According to GAM, CoPt3 (Pm-3m) has a cell volume per atom of 14.9 Å³ per atom. When it is measured, the volume is 14.06 Å³/atom (diffraction).
At the HSE06+D3(BJ) level, trigonal MoVTaS₆ (No. 156) (remark: doubtful: it includes the strain energy of another functional's geometry) shows a formation energy per atom of -1.08 eV atom⁻¹.
At the TM level, Ga2O3 (R3m) (remark: doubtful: the cell isn't fully relaxed) shows a formation energy per atom of -1.89 eV atom⁻¹. In experiments on Ga2O3 (C2/m), the formation enthalpy is -1080 kJ/mol (298 K).
According to rVV10, SrO4Br2 (Ccce) has a lowest q = 0 optical phonon frequency ν_opt (minus sign if imaginary) of 71.11 cm^-1.
At the mBEEF level, orthorhombic AgNiCaSi₂ (No. 22) shows an electronic DOS in a window of about ±0.4 eV centered on the Fermi energy of 0.489 states/eV per atom.
At the DFT-PBEsol level, rhombohedral In₂Sc₂S (No. 166) (-0.5% strain applied along the [112̄0] axis) shows an electronic DOS in a window of about ±0.2 eV centered on the Fermi energy of 0.641 states/eV per atom, a strain-induced change in total energy of 0.151 meV/atom and a uniaxial stress (tension positive) of -0.390 GPa.
At the DFT-r2SCAN level, tetragonal Pb₂HgMgP₄ (No. 82) shows a highest zone-center phonon frequency of the computed cell of 355.3 cm^-1.
According to DFT-PBEsol, BaNiCu (P-6m2) has an electronic DOS in a window of about ±0.2 eV centered on the Fermi energy of 0.650 states/eV per atom, a Fermi-surface average of vF of 3.741 10⁵ m/s, a VRH shear modulus G of 24.30 GPa, a Young's modulus (Voigt–Reuss–Hill average) of 63.56 GPa, an elastic constant C11 of 96.45 GPa and an elastic constant C12 of 50.14 GPa.
At the WC level, monoclinic Sn₂Cu₂Ba (No. 12) (remark: without LO-TO splitting) shows a maximum zone-center phonon frequency (no LO-TO splitting) of 207 cm^-1.
At the HSEsol level, Zr2InN (R3m) shows a calculated energy gap of 0.00 eV.
At the DFT-r2SCAN level, triclinic W₂HgZn₃O₈ (No. 1) shows a formation energy per atom of -1.74 eV atom⁻¹.
According to MACE-MPA-0 (machine-learned potential), monoclinic Cd₆Te₅Se (No. 8) ((010) plane strained biaxially by +0.75%) has a cell volume per atom of 35.9 Å³ per atom.
According to PET-OMAD-S (machine-learned potential), tetragonal ZnLi₂Ba₃ (No. 123) (remark: without LO-TO splitting) has a maximum zone-center phonon frequency (no LO-TO splitting) of 254 cm^-1.
According to PBEsol+DMFT, cubic InIrFeHf (No. 216) ((110) plane strained biaxially by -2.4%) has a largest local d moment surviving at long times in the paramagnet of 0.370 μB, a highest instantaneous on-site magnetic moment of the d electrons of 1.739 μB and a mass enhancement factor of 1.607.
At the DFT (LDA) level, triclinic ZnCoI₃Br (No. 1) (remark: doubtful: the gap is so narrow that the bands may be inverted) shows an electron effective mass of 3.68 mₑ.
At the AM05 level, L12 Ni₃Pt (No. 221) ((110) plane strained biaxially by +2%) shows an electronic DOS in a window of about ±0.2 eV centered on the Fermi energy of 1.734 states/eV per atom, a Fermi-surface average of vF of 2.414 10⁵ m/s, a DOS spin polarization near EF of -65.52 % and a max. atomic spin moment ms of 0.676 μB.
According to DFT-r2SCAN, cubic AgLaMgCa (No. 216) has an electronic DOS in a window of about ±0.2 eV centered on the Fermi energy of 0.776 states/eV per atom, a Fermi-surface average of vF of 3.709 10⁵ m/s, an orientationally averaged unscreened plasma frequency of 3.153 eV and an orientationally averaged ρλ figure of merit of 22.37 10⁻¹⁶ Ω m².
According to HISS, trigonal Al₂Ta₃ZrC₂ (No. 156) has an electronic DOS in a window of about ±0.2 eV centered on the Fermi energy of 0.269 states/eV per atom.
According to WC, rhombohedral CoLuH₆ (No. 166) (lattice fixed to that of LaCoH₆) has a calculated energy gap of 1.51 eV.
At the DFT-r2SCAN level, ScPt2Zn2Ga2 (R-3m) shows a calculated density of 10.32 g/cm³, an average distance from each atom to its closest neighbor of 2.572 angstrom, an a-axis length of 4.353 angstrom, a c of 20.75 angstrom and a mean bond length between the Sc site and its 14 nearest neighbours of 2.895 angstrom.
At the DFT-PBEsol level, hexagonal AgSr₂LiP₂ (No. 187) shows a θD^el of 352.4 K.
According to DFT-PBEsol, cubic dimagnesium iron hexahydride (No. 225) (pressure: 20 GPa) has a VRH shear modulus G of 93.82 GPa, a Young's modulus (Voigt–Reuss–Hill average) of 234.6 GPa, an elastic constant C11 of 269.4 GPa, an elastic constant C12 of 100.2 GPa and an elastic constant C44 of 100.5 GPa.
At the DFT-HSE06 level, Sn2Ge2SSe3 (R3m) (-0.75% uniaxial strain along [11-20]) shows a calculated smallest direct gap of 0.469 eV, a strain-induced change in total energy of 0.233 meV/atom and a uniaxial stress (tension positive) of -0.394 GPa.
According to DFT-HSE06, tetragonal Au₂MgSiTe₄ (No. 121) has a lowest q = 0 optical phonon frequency ν_opt (minus sign if imaginary) of 19.61 cm^-1.
According to DFT-r2SCAN, HgBeZn2S2Se2 (P2) (+3% shear strain between [001] and [010]) has a strain-induced change in total energy of 2.280 meV/atom and a shear stress σs of 1.157 GPa.
At the DFT-PBEsol level, monoclinic AlInPSb (No. 11) shows a formation energy per atom of -0.11 eV atom⁻¹.
At the LDA (VWN) level, Mg5Zn (R32) shows an electronic DOS in a window of about ±0.2 eV centered on the Fermi energy of 0.331 states/eV per atom.
According to DFT-PBEsol, tetragonal ordered Cs₁.₅Rb₀.₅S (No. 115) has a cell volume per atom of 41.6 Å³ per atom.
According to MACE-MPA-0 (machine-learned potential), Nb2CoAl8 (P4/mmm) has a formation energy per atom of -0.37 eV atom⁻¹.
According to WC, hexagonal NaIBr₂ (No. 194) has a calculated smallest direct gap of 1.208 eV.
According to SevenNet-l3i5 (machine-learned potential), hexagonal cadmium monosulfide (No. 186) has a cell volume per atom of 26.2 Å³ per atom. In experiments on CdS (F-43m), the volume is 24.81 Å³/atom (diffraction).
At the r2SCAN+rVV10 level, Mn2AlB2 MAB phase (Cmmm) (+2% uniaxial strain along [100]) shows a cell volume per atom of 8.9 Å³ per atom. Measurements on unstrained Mn2AlB2 (Cmmm) find a volume of 9.35 Å³/atom (diffraction).